Computed values

With PET-OMAD-S (machine-learned potential), we obtain for ZrTiN2 (R-3m) a volume of 11 Å³/atom.

Calculations on bismuth (P4/nmm) (under 2 GPa pressure) with SCAN (remark: doubtful) yield a volume of 33 Å³/atom. Experiment gives Bi (R-3m) at ambient pressure a volume of 34.99 Å³/atom (4 K, diffraction).

Calculations on Hg3SSeTe (P3m1) (+0.8% equibiaxial strain in (0001)) with Stillinger-Weber (force field) yield a volume of 29 Å³/atom.

With DFT (PBEsol), we obtain for Ag3CuNi2Sn2 (Pm) (+1% uniaxial strain along [001]) a volume of 16 Å³/atom.

Calculations on lead tin selenide (Pb3Sn2Se5) (C2/m) with r2SCAN meta-GGA yield a volume of 29 Å³/atom.

Calculations on indium gallium arsenide (InGa4As5) (R3m) (under uniaxial strain of +1.6% in the [1-100] direction) with DFT (PBE) yield a volume of 25 Å³/atom.

With DFT (PBEsol), we obtain for 4H-barium manganite (-1.5% equibiaxial strain in (11-20)) (remark: not the ground state) a volume of 12 Å³/atom. As measured, unstrained BaMnO3 (R-3m) has a volume of 12.93 Å³/atom (diffraction).

Calculations on Ge3Si3N8 (P-6) with PET-MAD-S 1.6+D3(BJ) (machine-learned potential) yield a volume of 11 Å³/atom.

With DFT (PBE), we obtain for MnCoSn4 (I422) (remark: doubtful) a volume of 19 Å³/atom.

With PBE+D3(BJ), we obtain for tungsten molybdenum selenide (W3MoSe8) (P-6m2) a volume of 20 Å³/atom.

Calculations on CoGe (Pm-3m) with DFT (PBEsol) yield a volume of 12 Å³/atom.

Calculations on In4Ga2As3Sb3 (Amm2) with DFT (PBEsol) yield a volume of 24 Å³/atom.

Calculations on cadmium zinc sulfide (CdZnS2) (P3m1) (-1% equibiaxial strain in (11-20)) with PET-OMAD-S (machine-learned potential) yield a volume of 22 Å³/atom.

With DFT (PBE), we obtain for the Rh-Co compound RhCo (R-3m) a volume of 13 Å³/atom.

With MS2, we obtain for W2Nb2Si3Ge (Pmm2) a volume of 15 Å³/atom.

Calculations on 1T-SnSe2 (P-3m1) (at 6 GPa) with PBE+D3(BJ) yield a volume of 22 Å³/atom. In the lab, SnSe2 (P-3m1) at ambient pressure shows a volume of 25.64 Å³/atom (diffraction).

With EAM (force field), we obtain for the Fe-Co-Ni compound Fe3CoNi8 (Pmmm) (-0.75% equibiaxial strain in (100)) a volume of 11 Å³/atom.

Calculations on Al2PCl2Br (P2/m) with PBE+D3(BJ) yield a volume of 26 Å³/atom.

With MACE-MPA-0 (machine-learned potential), we obtain for manganese indium gallium carbide (Mn6InGaC2) (P4/mmm) (+3% equibiaxial strain in (001)) a volume of 13 Å³/atom.

With PET-OMat-S+D3(BJ) (machine-learned potential), we obtain for TiGeSiN4 (Cm) a volume of 10 Å³/atom.

Calculations on cobalt nickel silicide (Co3Ni4Si4) (P3m1) with DFT-LDA yield a volume of 11 Å³/atom.

With DFT (PBE), we obtain for Ge2ZrSnO6 (P4/mmm) a volume of 14 Å³/atom.

Calculations on MnP-type chromium phosphide (-0.75% equibiaxial strain in (001)) with DFT (PBEsol) yield a volume of 12 Å³/atom. In the lab, unstrained CrP (Pnma) shows a volume of 12.47 Å³/atom (diffraction).

With PET-OMat-S (machine-learned potential), we obtain for Ba2Fe4P3Br3 (Amm2) (under uniaxial strain of +1.5% in the [100] direction) a volume of 24 Å³/atom.

With CHGNet 0.3.0 (machine-learned potential), we obtain for the Mn-Ga compound MnGa4 (Im-3m) (under uniaxial strain of -1% in the [110] direction) a volume of 18 Å³/atom.

With PET-OMat-S (machine-learned potential), we obtain for the Ag-Cu-Au-Sn compound AgCuAu2Sn2 (Cmcm) a volume of 20 Å³/atom.

Calculations on TiSi2O6 (C2) (+1.5% biaxial strain in the (001) plane) with MACE-MPA-0+D3(BJ) (machine-learned potential) yield a volume of 15 Å³/atom.

With PBE+D4, we obtain for Ba4P2FCl (C2/m) (+0.5% biaxial strain in the (010) plane) a volume of 33 Å³/atom.

With PBE+U, we obtain for yttrium silver cobalt fluoride (YAgCoF6) (P321) a volume of 15 Å³/atom.

Calculations on H4ScNF4 (I4/mcm) (under 6 GPa pressure) with r²SCAN+D3(BJ) (remark: doubtful) yield a volume of 9 Å³/atom. As measured, H4ScNF4 (Pnma) at ambient pressure has a volume of 10.73 Å³/atom (93 K, diffraction).

Calculations on MgCdS2 (P3m1) (+3% uniaxial strain along [11-20]) with PET-OMat-S (machine-learned potential) yield a volume of 25 Å³/atom.

Calculations on hafnium zirconium niobium oxide (HfZr2NbO8) (Pmm2) (under uniaxial strain of +1.5% in the [100] direction) with DFT (PBEsol) yield a volume of 11 Å³/atom.